Simulation summary

Formula	Symmetry	Case	experimental value	Method	Remark	Result
MgHgI4	P-4m2	+0.75% biaxial strain in the (001) plane	-	PBE+D3(BJ)	-	minimum optical phonon frequency ω_min at the Γ point (imaginary modes negative) 16.42 1/cm
MoWSe4	P-3m1	-	-	vdW-DF2	-	heat of formation -0.51 eV per atom
GeGaSbTe4	-	atomically thin sheet, +3.6% in-plane biaxial strain	-	PBE	doubtful	ionisation energy 5.20 eV
ZrGeSi2O8	I-4	-0.75% biaxial strain in the (001) plane	-	rigid-ion Morse (force field)	-	average volume per atom 9.8 Å³/atom
MoW3O12	Pmmm	+1% [100] uniaxial strain	-	PBE	-	ΔE vs. the undeformed cell 2.391 meV atom⁻¹; tension-positive uniaxial stress 5.556 GPa
Mo3Nb3C4	P4mm	biaxial ε_∥ = -0.8%, (001) plane	-	PBEsol	-	DOS within ~0.2 eV of E_F 0.481 states/eV per atom; ΔE vs. the undeformed cell 3.292 meV atom⁻¹; average in-plane normal stress (+ tensile, − compressive) -5.265 GPa
C15 Ir2Sr	-	-	-	r2SCAN	without LO-TO splitting	maximum zone-center phonon frequency (no LO-TO splitting) 188 1/cm
Ta8CN7	Pm	-3% [100] uniaxial strain	-	r2SCAN	-	DOS within ~0.4 eV of E_F 0.240 states/eV per atom; ΔE vs. the undeformed cell 10.19 meV atom⁻¹; tension-positive uniaxial stress -7.958 GPa
cubic ZrPbO3	-	under 4 GPa	ZrPbO3 (Pbam) at ambient pressure: volume = 14.25 Å³/atom (300 K, diffraction)	PET-OMat-S (machine-learned potential)	-	average volume per atom 14.3 Å³/atom
Sn5STe4	I4/mmm	-	-	vdW-DF-C09	-	heat of formation -0.38 eV per atom
TaHfO4	P-4m2	-	-	SevenNet-0 (machine-learned potential)	without LO-TO splitting	maximum zone-center phonon frequency (no LO-TO splitting) 553 1/cm
YScN2	C2/m	+3% biaxial strain in the (001) plane	-	PBEsol	-	lattice parameter a 11.28 Å; length of lattice vector b 3.404 Å; c lattice constant 5.670 Å; calculated density 5.026 g/cm^3; mean distance to the closest neighbouring atom 2.271 Å; shortest N–neighbor distance in the first coordination shell 2.227 Å
face-centered cubic Cu	-	-	bulk modulus = 137.8 GPa	PBE	-	K_0 138 GPa
PbGe2SiO8	P3m1	-	-	PBE	-	computed band gap 1.40 eV
WZrTe8	P422	+2.4% [110] uniaxial strain	-	PBEsol	-	average lateral strain -0.470 %
TiNbGa2	Pmmm	-1.5% biaxial strain in the (001) plane	-	LDA	without LO-TO splitting	maximum zone-center phonon frequency (no LO-TO splitting) 285 1/cm
perovskite CdCsF3	-	uniaxial ε_[001] = +3.6%, ε_⊥ = 0	-	PBE+D3	doubtful	hole effective mass m_h* harmonically averaged over directions 1.162 m_e
Mg5S4Se	R3m	-	-	r2SCAN	doubtful: it includes the strain energy of another functional's geometry	heat of formation -1.61 eV per atom
Mo2WS4Se2	P3m1	+2.25% [1-100] uniaxial strain	-	rev-vdW-DF2	-	average lateral strain -0.523 %
Ag5LiGe2	Pm	-	-	PET-MAD-S 1.6 (machine-learned potential)	-	average volume per atom 16.9 Å³/atom
Mo4S6TeSe	-	atomically thin sheet, -1.5% in-plane biaxial strain	-	PBEsol	-	ΔE vs. the undeformed cell 7.198 meV atom⁻¹; mean in-plane stress (σ_xx + σ_yy)/2 (negative in compression) -2.520 N/m
CrF3	R-3c	biaxial ε_∥ = +1.2%, (0001) plane	-	PBE	-	magnetization M 0.75 μB per atom
AlGa5P5Sb	P3m1	-	-	GFN1-xTB (tight binding)	-	G_VRH 24.84 GPa; Young's modulus E in the Hill approximation 66.33 GPa; elastic constant C11 98.32 GPa; elastic constant C12 64.94 GPa; elastic constant C13 34.05 GPa; elastic constant C33 142.2 GPa
Ru6LaDyC4	P6/mmm	+3.6% (11-20) biaxial strain, out-of-plane dimension fixed	-	PET-OMat-S (machine-learned potential)	-	ΔE vs. the undeformed cell 55.16 meV atom⁻¹; average in-plane normal stress (+ tensile, − compressive) 17.44 GPa